Task: estimate the r²SCAN result for HfB2O5 in Pbcn, No. 60.
Answer: ρ 5.05 g/cm³, signed distance to the hull of all other phases (positive above) 52 meV/atom and cohesive energy per atom 7.11 eV/atom

Q: What does r²SCAN+rVV10 give for LuSc5Au6Sb8 in I-4, No. 82?
A: The ρ is 9.54 g/cm³, the signed distance to the hull of all other phases (positive above) is 36 meV/atom and the cohesive energy per atom is 4.25 eV/atom.

Task: estimate the r²SCAN result for TlP in P2_12_12_1, No. 19.
Answer: ρ 6.94 g/cm³, signed distance to the hull of all other phases (positive above) 79 meV/atom and cohesive energy per atom 2.71 eV/atom

Q: What does r²SCAN give for ZnSnTeO6 in P42nm?
A: The ρ is 6.60 g/cm³, the signed distance to the hull of all other phases (positive above) is -22 meV/atom and the cohesive energy per atom is 4.14 eV/atom.

Q: What does r²SCAN give for Li12MgZn12Ga4Ge16 in I-43m, No. 217?
A: The ρ is 4.73 g/cm³, the cohesive energy per atom is 2.61 eV/atom and the DOS at the Fermi level is 0.416 per eV per atom.

Q: What does r²SCAN give for VZn5 in Cmmm, No. 65?
A: The ρ is 7.41 g/cm³, the signed distance to the hull of all other phases (positive above) is 24 meV/atom, the cohesive energy per atom is 2.04 eV/atom and the DOS at the Fermi level is 0.32 per eV per atom.

Q: What does r²SCAN+U give for GaCrF6 in P312?
A: The ρ is 4.48 g/cm³.

Task: estimate the r²SCAN+rVV10 result for Ca3LaY2Se2S3I2 in R3m.
Answer: ρ 4.53 g/cm³, signed distance to the hull of all other phases (positive above) 58 meV/atom, cohesive energy per atom 5.03 eV/atom and DOS at the Fermi level 0.26 per eV per atom

Q: What does r²SCAN give for Ta4Fe5Sb4 in P-43m?
A: The ρ is 11.59 g/cm³, the signed distance to the hull of all other phases (positive above) is 130 meV/atom and the cohesive energy per atom is 5.07 eV/atom.

Q: What does r²SCAN+rVV10 give for SiTeS in P2_1/c, No. 14?
A: The ρ is 3.57 g/cm³, the signed distance to the hull of all other phases (positive above) is 28 meV/atom and the cohesive energy per atom is 3.86 eV/atom.

Q: What does r²SCAN+rVV10 give for In6AsP5 in P31m, No. 157?
A: The ρ is 4.91 g/cm³, the signed distance to the hull of all other phases (positive above) is 7 meV/atom and the cohesive energy per atom is 3.40 eV/atom.

Q: What does r²SCAN give for Pt3In2Se2 in R-3m, No. 166?
A: The ρ is 11.56 g/cm³, the signed distance to the hull of all other phases (positive above) is 145 meV/atom, the cohesive energy per atom is 4.26 eV/atom and the DOS at the Fermi level is 0.39 per eV per atom.

Q: What does r²SCAN give for Ga8Sn2O15 in C2/c?
A: The ρ is 6.56 g/cm³, the signed distance to the hull of all other phases (positive above) is 177 meV/atom, the cohesive energy per atom is 4.70 eV/atom and the DOS at the Fermi level is 0.18 per eV per atom.

Task: estimate the r²SCAN result for HfPo7O16 in C2/c.
Answer: ρ 8.98 g/cm³, signed distance to the hull of all other phases (positive above) 24 meV/atom and cohesive energy per atom 4.20 eV/atom

Q: What does r²SCAN+U give for CuMg5O6 in C2/m, No. 12?
A: The ρ is 4.16 g/cm³ and the signed distance to the hull of all other phases (positive above) is 30 meV/atom.

Q: What does r²SCAN+rVV10 give for 1T'''-MoS2?
A: The ρ is 4.82 g/cm³, the signed distance to the hull of all other phases (positive above) is 191 meV/atom and the cohesive energy per atom is 4.85 eV/atom.
Experimentally, MoS2 (molybdenite, P63/mmc) has a density of 5.05 g/cm³ (calculated from X-ray cell). Experimentally, MoS2 (molybdenite-2H, P63/mmc) has a cohesive energy of 1488.1 kJ/mol, or 5.1411 eV per atom (298 K, enthalpy of atomisation from thermochemical data).

Task: estimate the r²SCAN+rVV10 result for CuPdCl4 in Pbam, No. 55.
Answer: ρ 3.87 g/cm³, signed distance to the hull of all other phases (positive above) 33 meV/atom and cohesive energy per atom 3.03 eV/atom

Q: What does r²SCAN give for NaLiB2C2 in P-3m1, No. 164?
A: The ρ is 2.46 g/cm³, the signed distance to the hull of all other phases (positive above) is 16 meV/atom and the cohesive energy per atom is 5.32 eV/atom.

Q: What does r²SCAN give for tetragonal SnP?
A: The ρ is 5.54 g/cm³, the signed distance to the hull of all other phases (positive above) is 41 meV/atom and the DOS at the Fermi level is 0.24 per eV per atom.
Experiment gives it a density of 5.68 g/cm³ (GeP type, tetragonal, high-pressure phase quenched to ambient, powder X-ray diffraction).

Task: estimate the r²SCAN+rVV10 result for InTe2 in P-3m1, No. 164.
Answer: ρ 6.79 g/cm³, signed distance to the hull of all other phases (positive above) 119 meV/atom, cohesive energy per atom 2.77 eV/atom and DOS at the Fermi level 0.54 per eV per atom

Task: estimate the r²SCAN+rVV10 result for Na2BaPdV2O8 in P-1, No. 2.
Answer: ρ 4.41 g/cm³, signed distance to the hull of all other phases (positive above) 26 meV/atom and cohesive energy per atom 5.37 eV/atom

Task: estimate the r²SCAN result for Ti3Al in P6_3/mmc, No. 194.
Answer: ρ 4.28 g/cm³, signed distance to the hull of all other phases (positive above) -41 meV/atom, cohesive energy per atom 4.71 eV/atom and DOS at the Fermi level 0.53 per eV per atom
When it is measured, the density is 4.2 g/cm³.

Q: What does GGA-PBEsol give for LuMoC2 in P6_3/mmc, No. 194?
A: The ρ is 10.59 g/cm³, the signed distance to the hull of all other phases (positive above) is 35 meV/atom and the DOS at the Fermi level is 0.49 per eV per atom.

Q: What does r²SCAN give for Ba2Ru3O9 in I23, No. 197?
A: The ρ is 5.76 g/cm³, the signed distance to the hull of all other phases (positive above) is -6 meV/atom, the cohesive energy per atom is 5.27 eV/atom and the DOS at the Fermi level is 0.12 per eV per atom.

Q: What does r²SCAN+U give for Ca2VO4(O2) in P21/c?
A: The ρ is 3.02 g/cm³ and the signed distance to the hull of all other phases (positive above) is 0 meV/atom.

Task: estimate the r²SCAN result for CsKMgCl4 in Pnma, No. 62.
Answer: ρ 2.09 g/cm³, signed distance to the hull of all other phases (positive above) 51 meV/atom and cohesive energy per atom 3.42 eV/atom

Q: What does r²SCAN give for BePO2N in Cm, No. 8?
A: The ρ is 2.82 g/cm³, the signed distance to the hull of all other phases (positive above) is 44 meV/atom and the cohesive energy per atom is 5.56 eV/atom.

Q: What does r²SCAN+rVV10 give for AgAsS2 in Cc, No. 9?
A: The ρ is 4.94 g/cm³, the signed distance to the hull of all other phases (positive above) is 17 meV/atom and the cohesive energy per atom is 3.26 eV/atom.
When AgAsS2 (smithite, C2/c) is measured, the density is 4.88 g/cm³.

Q: What does rev-vdW-DF2 give for Sb2PTeI in R3m?
A: The ρ is 5.83 g/cm³.

Q: What does r²SCAN give for Sc2O3 in Pbcn, No. 60?
A: The ρ is 4.06 g/cm³ and the cohesive energy per atom is 7.10 eV/atom.
In experiments on Sc2O3 (Ia-3), the cohesive energy is 7.03 eV per atom (with the zero-point motion left in, extrapolated to 0 K, from enthalpies of formation and atomisation). In experiments on Sc2O3 (cubic, Ia-3), the density is 3.864 g/cm³ (298 K).

Q: What does GGA-PBEsol give for FeCo3Ga4 in Im-3m, No. 229?
A: The ρ is 9.27 g/cm³, the signed distance to the hull of all other phases (positive above) is 1 meV/atom and the DOS at the Fermi level is 0.36 per eV per atom.

Q: What does r²SCAN give for Li4Al3Ge3Nb5O25 in P1, No. 1?
A: The ρ is 4.36 g/cm³, the signed distance to the hull of all other phases (positive above) is 132 meV/atom and the cohesive energy per atom is 5.85 eV/atom.